Computed values

Q: What does HSE06 give for K3NaTe2O6 (P-3) (-1.2% biaxial strain parallel to (0001))?
A: The computed minimum direct band gap is 5.073 eV.

Q: What does rSCAN give for TiCo (P-6m2) (remark: doubtful: it includes the strain energy of another functional's geometry)?
A: The formation enthalpy is 0.11 eV/atom.
Experimentally, TiCo (Pm-3m) has a formation enthalpy of -82.6 kJ/mol (298 K, direct synthesis calorimetry).

Q: What does PBE+D3(BJ) give for SnHgSeTe (Pmm2) (uniaxial strain ε = +1.5% along [010])?
A: The computed band gap Eg is 0.00 eV.

Task: estimate the PBEsol result for K2TaSbO6 (P4/mmm).
Answer: conduction-band effective mass 0.23 m_e

Task: estimate the PBEsol result for KLaHf2O6 (Amm2) (under 4 GPa pressure).
Answer: atomic volume 13.3 Å^3/atom

Task: estimate the r2SCAN result for SrSi2 (P-3m1).
Answer: atomic volume 23.5 Å^3/atom
As measured, SrSi2 (P4332) has a volume of 23.04 Å³/atom (diffraction).

Task: estimate the PBEsol result for Co (Fm-3m).
Answer: elastic-constant Debye temperature TD 533.1 K
In experiments on Co (Fm-3m), the Debye temperature is 410 K (cubic).

Task: estimate the SevenNet-0 (machine-learned potential) result for ordered ZnS0.5Se0.5 (P-4m2).
Answer: atomic volume 21.9 Å^3/atom

Q: What does PBEsol give for W2MoO9 (P-3m1) (-0.75% biaxial strain in the (0001) plane)?
A: The cell length a is 5.329 angstrom, the c is 6.629 angstrom, the density ρ is 6.189 g cm⁻³, the mean NN distance is 1.892 angstrom, the d_min(Mo–first shell) is 1.888 angstrom and the first-shell Mo bond distance (max.) is 1.888 angstrom.

Q: What does GFN1-xTB (tight binding) give for rutile (titania) (uniaxial strain ε = +2% along [001])?
A: The energy difference ΔE with respect to the unstrained lattice is 2.727 meV per atom and the tension-positive uniaxial stress is 4.583 GPa.

Q: What does LDA give for Nb (niobium metal) (Im-3m)?
A: The bulk modulus B is 192 GPa.
Experiment gives it a bulk modulus of 170.2 GPa (300 K).

Q: What does PBEsol give for Ag5PS4Cl2 (Amm2) (applied [001]–[100] shear of +3.38%)?
A: The lowest Γ-point phonon frequency excluding acoustic modes (imaginary reported as negative) is 23.98 cm-1, the ε∞ (isotropic average) is 7.000 and the n_avg (long-wavelength limit, mean over directions) is 2.646.

Task: estimate the SevenNet-0 (machine-learned potential) result for C40 chromium disilicide (-2.25% equibiaxial strain in (0001), other strain components zero) (remark: without LO-TO splitting).
Answer: maximum zone-center phonon frequency (no LO-TO splitting) 384 cm-1
When CrSi2 (P6222) is measured, the highest zone-centre phonon is 456 cm⁻¹ (the highest Raman-active mode, at 295 K, by Raman spectroscopy, on a single crystal).

Task: estimate the MACE-MPA-0 (machine-learned potential) result for Ni2CuAl2 (P3m1).
Answer: G_VRH 55.33 GPa, Hill-averaged Young's modulus 144.4 GPa, C11 195.9 GPa, C12 101.6 GPa, C13 64.11 GPa and C33 261.7 GPa

Q: What does PBE give for PbSi5 (P-1) (remark: doubtful: it includes the strain energy of another functional's geometry)?
A: The formation enthalpy is 0.23 eV/atom.

Task: estimate the PBEsol result for kyawthuite (bismuth antimonate) (+2% equibiaxial strain in (001), other strain components zero).
Answer: mean NN distance 2.034 angstrom, d_min(Bi–first shell) 2.175 angstrom and first-shell Bi bond distance (max.) 2.328 angstrom

Task: estimate the PBEsol result for ordered Hf0.5Ti0.5O2 (I-4m2) (applied [110]–[001] shear of +0.75%) (remark: doubtful: the cells may differ in a second way, such as a distortion that only some of them made, so their differences needn't come from the stated change).
Answer: computed minimum direct band gap 2.802 eV

Q: What does PBE give for FeCo (Pm-3m) (in the BeCo lattice)?
A: The bulk modulus B is 526 GPa.
Measurements on unstrained FeCo (alloy, Im-3m) find a bulk modulus of 188 GPa (300 K, from dynamic elastic moduli).

Task: estimate the PBE+U result for an atomically thin sheet of VSSe (biaxial in-plane strain ε = +0.5%).
Answer: maximum local spin moment 1.319 μ_B, energy difference ΔE with respect to the unstrained lattice 0.478 meV per atom and avg. in-plane σ2D (tension > 0) 0.489 N/m

Task: estimate the LDA result for alpha-platinum(IV) oxide (P-3m1) (+3.6% equibiaxial strain in (0001), other strain components zero).
Answer: energy difference ΔE with respect to the unstrained lattice 45.43 meV per atom and half-trace of the in-plane stress tensor (compression negative) 17.49 GPa

Task: estimate the HSE06@PBE result for Rb2O6IBr (R3m) (+1% biaxial strain parallel to (10-10)).
Answer: computed minimum direct band gap 4.667 eV

Q: What does rSCAN give for Ga2Al2AsP3 (Fmm2) (+2% uniaxial strain along [010])?
A: The reciprocal of the direction-averaged inverse hole effective mass is 0.267 m_e.

Task: estimate the EAM (force field) result for Cu2Pt3 (P-3m1).
Answer: lowest Γ-point phonon frequency excluding acoustic modes (imaginary reported as negative) 75.41 cm-1

Task: estimate the PET-MAD-S 1.6 (machine-learned potential) result for Zr2Ti3N5 (I4/mmm) (+1.5% biaxial strain in the (001) plane).
Answer: energy difference ΔE with respect to the unstrained lattice 8.258 meV per atom and half-trace of the in-plane stress tensor (compression negative) 7.951 GPa

Q: What does rev-vdW-DF2 give for CrPtS4 (P2/m) (-0.75% uniaxial strain along [001])?
A: The D(E) averaged from about 0.2 eV below to about 0.2 eV above EF is 0.440 states/eV per atom, the DOS spin polarization near EF is 41.24 %, the maximum local spin moment is 2.491 μ_B, the energy difference ΔE with respect to the unstrained lattice is 0.367 meV per atom and the tension-positive uniaxial stress is -0.792 GPa.

Q: What does SevenNet-0+D3(BJ) (machine-learned potential) give for Cd2HgF6 (C2/c)?
A: The isotropic aggregate VS is 1.423 km s⁻¹ and the elastic-constant Debye temperature TD is 200.3 K.

Q: What does PET-OMAD-S+D3(BJ) (machine-learned potential) give for MgTe (magnesium telluride) (Fm-3m) (+2% strain along [111], no Poisson relaxation)?
A: The energy difference ΔE with respect to the unstrained lattice is 2.548 meV per atom and the tension-positive uniaxial stress is 1.648 GPa.

Q: What does PBEsol give for Rb2Ni3S4 (Fmmm) (uniaxial strain ε = -2.25% along [010])?
A: The lowest Γ-point phonon frequency excluding acoustic modes (imaginary reported as negative) is 69.79 cm-1.

Q: What does MACE-MPA-0 (machine-learned potential) give for PbSnSb2 (R3m)?
A: The C11 is 33.64 GPa, the C12 is 24.33 GPa, the C13 is 22.84 GPa, the C33 is 36.44 GPa and the C44 is -0.27 GPa.

Task: estimate the PBE result for Ag3CuCo2Sn2 (Amm2).
Answer: magnetization M 0.31 μ_B/atom

Task: estimate the PET-OMAD-S+D3(BJ) (machine-learned potential) result for GaB2AsSb2 (Imm2).
Answer: atomic volume 18.7 Å^3/atom

Task: estimate the PBE result for alpha-tungsten monocarbide.
Answer: formation enthalpy -0.22 eV/atom
Experimentally, WC (P-6m2) has a formation enthalpy of -9.67 kcal/mol (α, 298.15 K).